Computed values

According to DFT-PBEsol, BaMg2S3 (0 1 0) (space group Immm) (film thickness 12.9 Å) has an ionization energy of 4.72 eV.

At the HSEsol level, Al7BSb8 (space group Imm2) shows a conduction-band effective mass of 0.19 m_e.

At the PET-OMAD-S (machine-learned potential) level, Ga3NAsSb (0 1 0) (space group Cm) (film thickness 5.7 Å) shows a surface energy of 0.55 J/m^2.

According to vdW-DF-C09, AgAl (1 0 0) (space group C2/m) (film thickness 4.1 Å) (remark: doubtful: it includes the strain energy of another functional's geometry) has a surface energy of 1.44 J/m^2.

At the DFT-HSE06 level, V5W4 (space group P-3m1) shows a density of electronic states g(E) within roughly 0.4 eV on either side of the Fermi level of 0.779 states/eV per atom.

In the lab, bulk W0.4Mo0.6Se2 (alloy, P63/mmc) shows a smallest direct gap of 1.55 eV (single crystal, 300 K, A exciton transition energy, exciton binding not added, piezoreflectance). According to rVV10, a 2D sheet of ordered W0.4Mo0.6Se2 (space group Cm) (2-layer stack) has a calculated smallest direct gap of 1.348 eV.

According to optPBE-vdW, ScRhCoSi2 (space group I-4m2) has a density of electronic states g(E) within roughly 0.2 eV on either side of the Fermi level of 0.488 states/eV per atom.

Experimentally, undoped BaZnOS (Cmcm) has a band gap of 3.9 eV (powder, diffuse reflectance). At the DFT-HSE06 level, the N_O defect in BaZnOS (space group P3m1) (substituted fraction x = 1/9) (remark: doubtful: the run may have ended in a false, metastable or unconverged electronic or spin state) shows a calculated maximum bandgap in the neighbourhood of the Fermi energy of 0.980 eV.

At the r2SCAN+D3(BJ) level, InGa2TeSSe (space group Cm) shows an average distance from Te to its 3 nearest neighbors of 2.681 Å and an average distance from S to its 3 nearest neighbors of 2.453 Å.

According to DFT-r2SCAN, the Ti_i⁰ defect in ordered Hf0.5Ti0.5As0.5P0.5 (space group P63mc) (32-atom host supercell) has a density of electronic states g(E) within roughly 0.4 eV on either side of the Fermi level of 0.378 states/eV per atom.

At the TM level, ordered Ba0.5Sr0.5As2F8 (space group C2/m) (remark: doubtful: it includes the strain energy of another functional's geometry) shows a formation energy of -2.62 eV atom⁻¹.

At the DFT-r2SCAN level, the Si_Ge defect in CaPtGe (space group P31m) (substituted fraction x = 1/9) shows a cell parameter a of 7.050 Å, a lattice parameter c of 4.048 Å, an avg. dopant–NN distance (4 neighbors) of 2.573 Å and a per-atom volume change ΔV/V0 of -0.505 %.

According to DFT-PBEsol, chalcopyrite CuAlTe2 has an atomic volume of 26.9 Å³/atom.

According to DFT-HSE06, the Hg_Sb defect (next to 6 Te) in GeSb4STe6 (space group P-3m1) (substituted fraction x = 1/16) (remark: doubtful: it includes the strain energy of another functional's geometry) has a ΔE_sub of 0.43 eV.

According to DFT-r2SCAN, the V_Au⁰ defect (next to 3 Ge) in Ba4Au5Ge3 (space group Cm) (36-atom host supercell) has an average nearest-neighbor outward relaxation at the defect site of 0.181 Å and a maximum host-atom displacement Δr_max of 0.204 Å.

According to DFT-HSE06, ZrCu2Si2 (space group I4/mmm) (remark: doubtful: it includes the strain energy of another functional's geometry) has a formation energy of -0.50 eV atom⁻¹.

At the DFT-r2SCAN level, the Si_Ga defect (next to 1 Ga, 1 S and 2 Te) in a sheet of ordered GaTe0.5S0.5 (substituted fraction x = 1/16) shows a cell parameter a of 3.890 Å, a lattice constant b of 6.636 Å, an out-of-plane distance between the outermost atoms of 5.241 Å, an avg. dopant–NN distance (4 neighbors) of 2.441 Å and a per-atom area change ΔA/A0 of 0.725 %.

At the DFT-r2SCAN level, Cu2MgTiSTe3 (space group Cm) shows a calculated E_gap of 0.59 eV.

According to DFT-HSE06, Cd substituting for Zn in Ag2ZnI4 (space group Pmn21) (1 in 4) has a ΔE_sub of 0.03 eV.

At the DFT-HSE06 level, the Sn_Ga defect in ordered In0.2Ga0.4Al0.4P (space group I-4m2) (substituted fraction x = 1/6) shows a ΔE_sub of 2.11 eV.

At the DFT-PBEsol level, W5Ta4 (space group I4/mmm) shows a calculated E_gap of 0.00 eV.

At the DFT-r2SCAN level, YbGa (space group Pm-3m) (remark: doubtful: two programs disagree under PBEsol) shows a formation energy of -0.65 eV atom⁻¹.

At the DFT-PBEsol level, RbKNaSb (1 1 0) (space group F-43m) (film thickness 5.8 Å) shows a calculated E_gap of 0.19 eV.

At the DFT-r2SCAN level, a (010) film of Mg3In2Ga (about 14 Å thick ({110} on the underlying tetragonal axes)) (remark: doubtful) shows a density of electronic states g(E) within roughly 0.2 eV on either side of the Fermi level of 0.382 states/eV per atom.